When tetragonal Zn2HgSSe2 in #119 is calculated with PBEsol, the volume is 23.2 Å³/atom.
When Ga substituting for Al in Sr3Al2As4 in C2/c (1 in 8) is calculated with r2SCAN, the substitution energy is 0.52 eV.
Measurements on undoped ZnCu2GeS4 (stannite, I-42m) find a band gap of 2.25 eV (300 K, direct). When Fe substituting for Ge (Fe_Ge) in stannite-type ZnCu2GeS4 (1 in 4) is calculated with DD-PBE0, the calculated widest gap near the Fermi level is 0.466 eV, the calculated gap between filled and empty levels is 0.000 eV, the net spin moment of the cell is 4 μB and the largest spin moment on one atom is 3.555 μB.
We ran PET-OMat-S (machine-learned potential) on AlMo2TiC2 MAX phase and found that its elastic constant C44 is 139.7 GPa and its Poisson's ratio (Hill average) is 0.251.
We ran HSE06 on a neutral Ge-site vacancy (V_Ge) (site 5 of 7) in monoclinic Sn3Ge7Si2 in #8 (36-atom cell, from the pure elements) (remark: doubtful: it includes the strain energy of another functional's geometry) and found that its formation energy is 2.64 eV.
We ran HSE06 on the (10-10) surface of PtCu2 in P-3m1 (9.2 Å film) (remark: doubtful: it includes the strain energy of another functional's geometry) and found that its surface energy is 1.79 J/m2.
We ran HSE06 on orthorhombic GaAl4Zn2Ba in #71 (remark: doubtful: it includes the strain energy of another functional's geometry) and found that its energy of mixing from BaZn2Al5 and BaZn2Ga5 in the Immm structure is 9.081 meV/atom.
We ran vdW-DF2 on C substituting for N (C_N) in hexagonal AlSc3N2 in #194 (1 in 16) (remark: doubtful: it includes the strain energy of another functional's geometry) and found that its substitution energy is 2.40 eV.
When monoclinic CuYBaSe3 (010) in #11 (4.1 Å film) is calculated with r2SCAN, the calculated smallest direct gap is 2.234 eV.
When trigonal HfSrB2C2 (11-20) in #164 (8.9 Å film) is calculated with r2SCAN, the work function is 2.42 eV.
When monoclinic Al3Ga2BAs6 in #8 is calculated with PBEsol, the formation energy is -0.22 eV/atom.
We ran r2SCAN on orthorhombic NbZrSb (100) in #62 (14.7 Å film) and found that its calculated band gap is 0.00 eV.
We ran HSE06 on trigonal Zn2CdS2Te (11-20) in #156 (8.1 Å film) and found that its electron affinity is 3.58 eV.
We ran optB88-vdW on Pd5AuCu2 in I4/mmm and found that its density of states within about 0.4 eV of the Fermi level is 0.859 states/eV per atom.
When tetragonal Pd4P in #88 is calculated with r2SCAN+SOC (remark: doubtful: it includes the strain energy of another functional's geometry), the formation energy is -0.41 eV/atom.
When the (11-20) surface of Mg2CdHgTe4 in P3m1 (9.2 Å film) is calculated with HISS, the calculated smallest direct gap is 2.635 eV.
When a neutral Ta-on-Hf antisite (Ta_Hf) in trigonal TaHfSSe3 in #156 (24-atom cell, from the pure elements) is calculated with PET-OMat-S (machine-learned potential) (remark: doubtful: it includes the strain energy of another functional's geometry), the formation energy is 1.44 eV.
When a neutral B-on-Ge antisite in Mn5B2Ge in Fmmm (32-atom cell, from the pure elements) is calculated with PBEsol, the formation energy is -0.24 eV.
As measured, bulk WMoS4 (alloy, P63/mmc) has a smallest direct gap of 1.92 eV (80 K, reflectance). When a sheet of WMoS4 in Cmm2 (4 layers) is calculated with BEEF-vdW, the calculated smallest direct gap is 1.682 eV.
When hexagonal RhAuO2 (10-10) in #194 (5.3 Å film) is calculated with PBEsol, the ionization potential is 5.12 eV.
We ran HSE06 on Bi substituting for Fe in FeB in Cmcm (1 in 12) (remark: doubtful) and found that its substitution energy is 6.73 eV.
We ran r2SCAN on Zn substituting for Ga (site 2 of 2) in In2Ga2S3Se3 in R3 (25% Zn) and found that its lattice constant a is 6.506 Å, its lattice constant c is 17.91 Å, its mean distance from the doped site to its 6 nearest neighbours is 2.581 Å and its change in volume per atom is -0.176 %.
When the (010) surface of Pd5Au2Zn2 in C2/m (7.9 Å film) is calculated with HSE06 (remark: doubtful), the density of states within about 0.2 eV of the Fermi level is 0.216 states/eV per atom.
When a nanosheet of rhombohedral GaSF in #160 (1 layer) is calculated with TASK (remark: doubtful), the electron affinity is 2.40 eV.
We ran LDA on a neutral Ag-on-Al antisite (Ag_Al) (next to 2 Ag and 10 Al) in monoclinic Al7Ag5 in #10 (24-atom cell) and found that its density of states within about 0.4 eV of the Fermi level is 0.325 states/eV per atom.
When a neutral Cr-site vacancy (v_Cr) (14-fold site) in orthorhombic Cr3MoV4 in #47 (32-atom cell) is calculated with TM, the density of states within about 0.4 eV of the Fermi level is 1.062 states/eV per atom.
We ran PBEsol on trigonal NiCo2Mo3Si3 in #156 and found that its elastic constant C33 is 302.2 GPa, its elastic constant C44 is 37.65 GPa, its Poisson's ratio (Hill average) is 0.422, its longitudinal speed of sound in a polycrystal is 5.893 km/s, its transverse speed of sound in a polycrystal is 2.167 km/s and its elastic Debye temperature is 304.1 K.
We ran r2SCAN+rVV10 on B substituting for Si (site 2 of 5) in Sn2Si5 in C2/m (1 in 30) and found that its substitution energy is 1.27 eV.
We ran PBEsol on the (001) surface of InGa2AlSe6 in C2/c (9.8 Å film) and found that its ionization potential is 5.98 eV.
We ran PBEsol on a thin (100)-oriented layer of RuB2 (about 10 Å thick) and found that its calculated band gap is 0.00 eV.
When a neutral Zn-site vacancy (V_Zn) (site 2 of 3) in monoclinic SnZn6Ag6 in #12 (26-atom cell) is calculated with SCAN+rVV10, the density of states within about 0.4 eV of the Fermi level is 0.283 states/eV per atom.
When β-LiSn in I41/amd is calculated with AM05, the density of states within about 0.4 eV of the Fermi level is 0.280 states/eV per atom.